Calculated properties

With PBEsol, we obtain for Ge5Si [P3m1] (at 1.5 GPa) (remark: without LO-TO splitting) a highest optical phonon frequency at Γ of 400 cm-1.
With PBE, we obtain for FeCo3 [Pm-3m] a density ρ of 8.688 g/cm3, a mean NN distance of 2.505 Å, a unit cell dimension a of 3.543 Å and a mean Fe-site bond distance (CN = 12) of 2.505 Å.
With rev-vdW-DF2, we obtain for Ge2C3 [R3m] (-2.25% biaxial strain in the (0001) plane) a DOS near EF (about ±0.2 eV) of 0.119 states/eV per atom, a total energy per atom referenced to zero strain of 14.71 meV/atom and a mean in-plane stress σ∥ (positive = tensile) of -9.548 GPa.
Calculations on MnPtNi6 [P4/mmm] with revTPSS (remark: doubtful: it includes the strain energy of another functional's geometry) yield a ΔEf of -0.07 eV atom⁻¹.
Calculations on the indium gallium antimonide In3Ga2Sb5 [R3m] (-2% biaxial strain in the (0001) plane) with MACE-MPA-0 (machine-learned potential) yield a total energy per atom referenced to zero strain of 7.901 meV/atom and a mean in-plane stress σ∥ (positive = tensile) of -1.920 GPa.
With LAK, we obtain for the hafnium titanium oxide Hf3TiO8 [P2/m] (remark: doubtful: it includes the strain energy of another functional's geometry) a ΔEf of -3.79 eV atom⁻¹.
In the lab, ZnSO4 (Pnma) shows a volume of 11.55 Å³/atom (diffraction). Calculations on ZnSO4 [F-43m] with MACE-MPA-0 (machine-learned potential) yield a volume per atom of 20.6 Å³/atom.
With MACE-MPA-0 (machine-learned potential), we obtain for Ti2Si3C3Sn2 [R3m] (remark: without LO-TO splitting) a highest optical phonon frequency at Γ of 769 cm-1.
Experiment gives unstrained ZnS (cubic, F-43m) a = 5.41 Å (300 K). Experiment gives unstrained ZnS (β (cubic), F-43m) a density of 4.1 g/cm³ (theoretical density). With r²SCAN, we obtain for zinc blende ZnS (+0.5% biaxial strain in the (111) plane) a unit cell dimension a of 5.399 Å, a density ρ of 4.112 g/cm3, a mean NN distance of 2.335 Å, a d_min(Zn–first shell) of 2.335 Å, a maximum first-shell Zn–neighbour separation r_max of 2.339 Å and a strain component in the direction normal to (111) of -0.319 %.
With PW91, we obtain for low quartz (silicon dioxide) (-1.2% biaxial strain in the (0001) plane) (remark: doubtful) a hole eff. mass (directional harmonic avg.) of 3.323 m_e.
Calculations on the lead zinc tin selenide PbZnSnSe4 [I-4] with PBEsol yield a volume per atom of 30.4 Å³/atom.
Experiment gives unstrained MoP (P-6m2) a highest zone-centre phonon of 409 cm⁻¹ (single crystal, Raman at room temperature). Calculations on MoP [P63/mmc] (+1% biaxial strain in the (0001) plane) with SevenNet-l3i5 (machine-learned potential) (remark: without LO-TO splitting) yield a highest optical phonon frequency at Γ of 395 cm-1.
Calculations on PbSiAs2 [R3m] (-1.5% biaxial strain in the (0001) plane) with PBE+D3(BJ) (remark: doubtful) yield a total energy per atom referenced to zero strain of 0.632 meV/atom.
With PET-OMat-S (machine-learned potential), we obtain for wurtzite GaN [P63mc] a lowest optical phonon frequency at Γ (imaginary shown as negative) of 146.9 cm-1.
With PBE, we obtain for WMoO6 [Cmm2] (remark: doubtful) a hole eff. mass (directional harmonic avg.) of 1.746 m_e.
With PBEsol, we obtain for the Ag-Ni-Sn compound Ag2NiSn [Fm-3m] a ΔEf of 0.14 eV atom⁻¹.
Calculations on PbMg2SeTe2 [Imm2] (-1% uniaxial strain along [010]) with HSE06@PBE yield a calculated band gap of 1.83 eV.
With r2SCAN+D3(BJ), we obtain for zinc germanium diarsenide [R3m] a DOS near EF (about ±0.2 eV) of 0.139 states/eV per atom.
Calculations on the Sc-V-Cd compound ScVCd [I4mm] with LDA yield a calculated band gap of 0.00 eV.
Calculations on the barium scandium tantalum oxide Ba2ScTaO6 [Pmm2] (-3% uniaxial strain along [100]) with r²SCAN yield a unit cell dimension a of 3.981 Å, a lattice parameter b of 8.379 Å, a c-axis length of 4.177 Å, a density ρ of 7.111 g/cm3, a mean NN distance of 2.135 Å and a d_min(Ba–first shell) of 2.763 Å.
With SevenNet-l3i5 (machine-learned potential), we obtain for AuMn [Pm-3m] (remark: not the ground state; without LO-TO splitting) a highest optical phonon frequency at Γ of 151 cm-1.
Calculations on the lead tin oxide PbSn3O4 [Cm] with LDA yield a calculated minimum direct energy gap of 1.457 eV.
With PBEsol, we obtain for GaAlP2 [P3m1] a volume per atom of 20.3 Å³/atom.
Calculations on TaCrP8 [C2] with PBEsol yield a volume per atom of 15.8 Å³/atom.
Calculations on the Zr-Cu-Pb compound Zr5CuPb3 [P63/mcm] (at 1 GPa) with PBE yield a DOS near EF (about ±0.4 eV) of 0.778 states/eV per atom.
With HSE06@PBE, we obtain for In2AlPAs2 [Cm] (at 8 GPa) a calculated minimum direct energy gap of 1.828 eV.
With SevenNet-0 (machine-learned potential), we obtain for Ca2SO [P4/mmm] a polycrystalline shear modulus in the Voigt-Reuss-Hill approximation of 45.21 GPa, an E_VRH of 110.8 GPa, an elastic stiffness coefficient c11 of 129.7 GPa, an elastic stiffness coefficient c12 of 44.74 GPa, an elastic stiffness coefficient c13 of 30.06 GPa and an elastic stiffness coefficient c33 of 136.4 GPa.
With LDA, we obtain for antimony tritelluride [R-3m] (-1.5% biaxial strain in the (0001) plane) a lowest optical phonon frequency at Γ (imaginary shown as negative) of 56.86 cm-1.
With SevenNet-l3i5 (machine-learned potential), we obtain for the Mn-Fe compound MnFe3 [Cmmm] a polycrystalline shear modulus in the Voigt-Reuss-Hill approximation of 69.38 GPa, an E_VRH of 170.1 GPa, a VRH Poisson's ratio of 0.225, a polycrystalline longitudinal sound velocity of 4.775 km s⁻¹, a transverse acoustic velocity vT in polycrystalline form of 2.843 km s⁻¹ and an elastic Debye temperature θD of 424.4 K.
Calculations on BaHgAsF [P4/nmm] with LDA yield a volume per atom of 21.8 Å³/atom.
Calculations on BaSrSb4O12 [P2/m] with PBEsol yield a lowest optical phonon frequency at Γ (imaginary shown as negative) of 60.65 cm-1.
With GW (G0W0@PBE), we obtain for GeSiS4 [P-4m2] a calculated minimum direct energy gap of 2.973 eV.